Simulation summary

- Cd2GeTe4 (space group I-4): HSE density 5.676 g/cm³, mean distance to the nearest neighbour 2.676 Å, lattice constant a 6.186 Å, lattice constant c 12.35 Å, mean distance from the Te site to its 3 nearest neighbours 2.773 Å
- Mg4GeSiO8 (space group P3m1): r²SCAN density 3.611 g/cm³, mean distance to the nearest neighbour 1.802 Å, lattice constant a 5.968 Å, lattice constant c 4.858 Å, mean distance from the Ge site to its 4 nearest neighbours 1.765 Å
- ordered Na₀.₅Li₀.₅Br (space group P4/mmm): GGA-PBEsol density 3.393 g/cm³, mean distance to the nearest neighbour 2.852 Å, mean distance from Na to its 6 nearest neighbours 2.853 Å, mean distance from Li to its 6 nearest neighbours 2.853 Å
- MgZnIn (space group F-43m): r²SCAN density 5.250 g/cm³, mean distance to the nearest neighbour 2.759 Å, lattice constant a 6.372 Å, mean distance from the Zn site to its 8 nearest neighbours 2.759 Å
- Na₂PbGeTe₃Se (space group Cm): r²SCAN density 5.376 g/cm³, mean distance to the nearest neighbour 2.683 Å, lattice constant a 7.873 Å, lattice constant b 11.31 Å, lattice constant c 6.554 Å, β of the conventional cell 123.5 °
- MgLuNO (space group P4/mmm): HSE density 7.945 g/cm³, mean distance to the nearest neighbour 2.233 Å, lattice constant a 3.276 Å, lattice constant c 4.466 Å, mean distance from the Lu site to its 6 nearest neighbours 2.289 Å
- cadmium diphosphide (CdP₂) (space group I4₁22): r²SCAN density 4.303 g/cm³, mean distance to the nearest neighbour 2.345 Å, lattice constant a 7.750 Å, lattice constant c 4.481 Å, mean distance from P to its 4 nearest neighbours 2.417 Å; vs experimental value: a = 7.683, c = 4.46 Å (X-ray diffraction); CdP2 (α, Pna21): density 4.18 g/cm³ (single crystal, X-ray)
- Mg₂Zn₂CdS₅ (space group Cm): r²SCAN density 3.433 g/cm³, mean distance to the nearest neighbour 2.386 Å, lattice constant a 20.63 Å, lattice constant b 3.944 Å, lattice constant c 5.584 Å, β of the conventional cell 105.7 °
- HfPdSi (space group C2/m): r²SCAN density 10.77 g/cm³, mean distance to the nearest neighbour 2.498 Å, lattice constant a 9.642 Å, lattice constant b 3.804 Å, lattice constant c 6.553 Å, β of the conventional cell 126.6 °
- LiScNiGe (space group F-43m): GGA-PBEsol density 5.689 g/cm³, mean distance to the nearest neighbour 2.590 Å, lattice constant a 5.980 Å, mean distance from the Ge site to its 8 nearest neighbours 2.590 Å
- CeIrCoO₆ (space group P312): GGA-PBEsol density 7.676 g/cm³, mean distance to the nearest neighbour 1.929 Å, lattice constant a 5.019 Å, lattice constant c 4.832 Å, mean distance from the Ce site to its 6 nearest neighbours 2.278 Å
- HfS2 (space group P21/c): r²SCAN density 6.641 g/cm³, mean distance to the nearest neighbour 2.536 Å, lattice constant a 6.101 Å, lattice constant b 6.361 Å, lattice constant c 6.337 Å, β of the conventional cell 99.36 °; vs experimental value: HfS2 (hexagonal, P-3m1): density 6 g/cm³
- Ti₂ZrMo₂ (space group R3̄m): r²SCAN density 7.223 g/cm³, mean distance to the nearest neighbour 2.675 Å, lattice constant a 4.588 Å, lattice constant c 14.33 Å, mean distance from the Zr site to its 14 nearest neighbours 3.026 Å
- YPdP (space group F4̄3m): r²SCAN density 6.194 g/cm³, mean distance to the nearest neighbour 2.701 Å, lattice constant a 6.237 Å, mean distance from the P site to its 4 nearest neighbours 2.701 Å
- Cd₄Al (space group Immm): r²SCAN density 7.588 g/cm³, lattice constant a 2.972 Å, lattice constant b 4.296 Å, lattice constant c 16.34 Å, mean distance from the Cd site to its 12 nearest neighbours 3.104 Å
- WTiNb2C4 (space group Pmm2): r²SCAN density 8.705 g/cm³, mean distance to the nearest neighbour 2.229 Å, lattice constant a 2.829 Å, lattice constant b 2.994 Å, lattice constant c 10.49 Å, mean distance from the Nb site to its 6 nearest neighbours 2.255 Å